| Compound | Symmetry | Case | Functional | Remark | Result | expt. |
|---|---|---|---|---|---|---|
| 2H-tungsten(IV) sulfide | P6$_3$/mmc | - | rVV10 | - | m$_h$* (harmonic average over directions) 0.679 mₑ | WS2 (single layer, P63/mmc): hole mass = 0.39 m_e (monolayer, film, 300 K, parabolic fit of ARPES bands) |
| 2H-silver aluminium oxide | - | - | PBE+D3(BJ) | doubtful | m$_h$* (harmonic average over directions) 2.442 mₑ | - |
| hexagonal diamond elemental silicon | - | +4.5% equibiaxial strain in (0001), other strain components zero | optB86b-vdW | - | m$_h$* (harmonic average over directions) 0.230 mₑ; strain energy 54.30 meV atom⁻¹; avg. in-plane stress (+ = tension) 8.645 GPa | unstrained Si (phase not stated): hole mass = 0.16 m_e (lowest hole mass) |
| Ba2ZrTiO6 | Pmm2 | - | r²SCAN | doubtful | m$_h$* (harmonic average over directions) 1.335 mₑ | - |